First-principles data

Ga₄CdZnO₈ in #216, 7.5 GPa
functional: PBEsol
computed VBM–CBM gap: 2.21 eV

AsSbSTe₂, nanosheet
functional: HSEsol
computed VBM–CBM gap: 0.81 eV

scheelite SrWO4 in I41/a, -3% biaxial strain in the (001) plane
functional: HSE06@PBE
computed VBM–CBM gap: 6.33 eV

trigonal lithium hexafluorozirconate, (0001) plane strained biaxially by -1%
functional: SCAN
computed VBM–CBM gap: 7.65 eV

ordered Hf₀.₅Zr₀.₅Cl₄ in #3, 4 GPa
functional: r2SCAN
computed VBM–CBM gap: 3.58 eV

Ti2SSe3, sheet
functional: rev-vdW-DF2
computed VBM–CBM gap: 0.00 eV

Zr₂NbTaSi₄ in #47, 2.5 GPa
functional: RPBE
computed VBM–CBM gap: 0.00 eV

HfMoO5 in Pmn21
functional: HSE06@PBE
computed VBM–CBM gap: 2.41 eV

In₂PtSr in #63
functional: PBE
computed VBM–CBM gap: 0.00 eV

rutile ruthenium oxide, (001) plane strained biaxially by -3.6%
functional: PBEsol
computed VBM–CBM gap: 0.00 eV
lab value: unstrained RuO2 (rutile, P42/mnm): band gap 0 eV (metallic, no gap)

ordered Mg₀.₅Zn₀.₅O in #156
functional: HSE06
computed VBM–CBM gap: 3.01 eV
lab value: Mg0.5Zn0.5O (alloy, P63mc): band gap 4.5 eV (film)

sphalerite-type cadmium selenide, -0.5% uniaxial deformation along [110]
functional: PBE0
computed VBM–CBM gap: 2.03 eV
lab value: unstrained CdSe (zincblende, F-43m): band gap 1.7 eV (300 K)

CoCuSb6 in Pmn21, +3% uniaxial strain along [010]
functional: LDA
computed VBM–CBM gap: 0.00 eV

Si3Ge3N8 in Pm, +0.75% biaxial strain in the (010) plane
functional: PBE
computed VBM–CBM gap: 3.11 eV

table salt (NaCl) in #225, in the NaBr lattice
functional: HSE06@PBE
computed VBM–CBM gap: 5.68 eV
lab value: unstrained NaCl (NaCl structure, Fm-3m): band gap 8.6 eV

TaGaAs₂Br₂ in #6, 1.5 GPa
functional: HSE06
computed VBM–CBM gap: 0.70 eV

WRuC in R3m
functional: LDA
computed VBM–CBM gap: 0.00 eV

CuBiO2 in P3m1, at 8 GPa
functional: PBE0
computed VBM–CBM gap: 2.68 eV

ordered Sn₀.₇₅Ge₀.₂₅O₂ in #71, shear strain of +2.25% between the [010] and [100] directions
functional: HSE06@PBE
computed VBM–CBM gap: 2.42 eV

HfZrTiN3 in C2/m
functional: optB86b-vdW
computed VBM–CBM gap: 0.00 eV

delafossite ScCuO2 in R-3m, +1.5% shear strain between [11-20] and [1-100]
functional: HSE06+D3(BJ)-ATM
computed VBM–CBM gap: 3.56 eV
lab value: unstrained ScCuO2 (3-layer polytype, R-3m): optical gap 3.88 eV (powder, UV-vis absorption spectra)

CaZrO3 in P3m1, +1% biaxial strain in the (0001) plane
functional: GW (G0W0 from PBE)
computed VBM–CBM gap: 5.32 eV

Sn₂LaKO₆ in #123, 10 GPa
functional: PBE
computed VBM–CBM gap: 2.21 eV

ordered Sc₀.₅Ga₀.₅N in #5
functional: r2SCAN+D3(BJ)
computed VBM–CBM gap: 1.92 eV